Pb₂MgS₂Se in Immm; r²SCAN (remark: without LO-TO splitting); ω_max(Γ): 217 cm^-1
PdPt in Pmmn; PBEsol (remark: without LO-TO splitting); ω_max(Γ): 216 cm^-1
AgTiZr₂ in P4/mmm; PBEsol (remark: without LO-TO splitting); ω_max(Γ): 248 cm^-1
RuPtRhAl3 in Amm2; PBEsol (remark: without LO-TO splitting); ω_max(Γ): 372 cm^-1
AuAg₂Ti in I4/mmm; HSEsol (remark: without LO-TO splitting); ω_max(Γ): 220 cm^-1
Sn2ZrS3Se3 in P3m1, at 2 GPa; PET-OMAD-S+D3(BJ) (machine-learned potential) (remark: without LO-TO splitting); ω_max(Γ): 342 cm^-1
ZnGePAs in R3m, under 1 GPa; PET-OMat-S (machine-learned potential) (remark: without LO-TO splitting); ω_max(Γ): 362 cm^-1
RuNb₂TiN₄ in Pmm2; PET-OMAD-S (machine-learned potential) (remark: without LO-TO splitting); ω_max(Γ): 721 cm^-1
MoCaSe₄ in I4₁/a; PET-OMAD-S (machine-learned potential) (remark: without LO-TO splitting); ω_max(Γ): 343 cm^-1
CuMgSr₂ in P4mm; PET-OMAD-S (machine-learned potential) (remark: without LO-TO splitting); ω_max(Γ): 220 cm^-1
Ca₂SrBa₃S₆ in Cm; PBEsol (remark: without LO-TO splitting); ω_max(Γ): 275 cm^-1
Si₂SnGe in Cc, uniaxial strain ε = +1% along [001]; r²SCAN (remark: without LO-TO splitting); ω_max(Γ): 476 cm^-1
VRb₂I₃F in Immm; PET-OMat-S (machine-learned potential) (remark: without LO-TO splitting); ω_max(Γ): 310 cm^-1
Li5Cu in P4/mmm, on the lattice of Ag5Cu; r²SCAN (remark: without LO-TO splitting); ω_max(Γ): 386 cm^-1
InSe in R3̄m; LDA (remark: without LO-TO splitting); ω_max(Γ): 230 cm^-1 [experiment: InSe (gamma (layered), R3m): highest zone-centre phonon 227 cm⁻¹ (Raman)]
CaO, uniaxial strain ε = +1.5% along [110]; r²SCAN (remark: without LO-TO splitting); ω_max(Γ): 300 cm^-1 [experiment: unstrained CaO (Fm-3m): highest zone-centre phonon 311 cm⁻¹]
SrGeP₂O₈ in C2/m, uniaxial [010] strain of +1%, laterally clamped; PBEsol (remark: without LO-TO splitting); ω_max(Γ): 1174 cm^-1
CrB-type CaSi; SevenNet-0 (machine-learned potential) (remark: without LO-TO splitting); ω_max(Γ): 294 cm^-1 [experiment: CaSi (Cmcm): highest zone-centre phonon 355.9 cm⁻¹ (film, micro-Raman at room temperature)]
TaAg₃SSe₃ in R3m; r²SCAN (remark: without LO-TO splitting); ω_max(Γ): 384 cm^-1
RuCoCaGe₂ in I4̄m2; MACE-MPA-0 (machine-learned potential) (remark: without LO-TO splitting); ω_max(Γ): 259 cm^-1
Au₂Pt in C2/m; SevenNet-l3i5 (machine-learned potential) (remark: without LO-TO splitting); ω_max(Γ): 135 cm^-1
ferroelectric NbLiO₃, under 3 GPa; PBEsol (remark: without LO-TO splitting); ω_max(Γ): 886 cm^-1 [experiment: NbLiO3 (R-3) at ambient pressure: highest zone-centre phonon 738 cm⁻¹ (powder, Raman scattering)]
NiPtZr₂Ge₂ in P4̄m2; PBEsol (remark: without LO-TO splitting); ω_max(Γ): 248 cm^-1
RbKTe5 in Cm; PET-OMat-S (machine-learned potential) (remark: without LO-TO splitting); ω_max(Γ): 162 cm^-1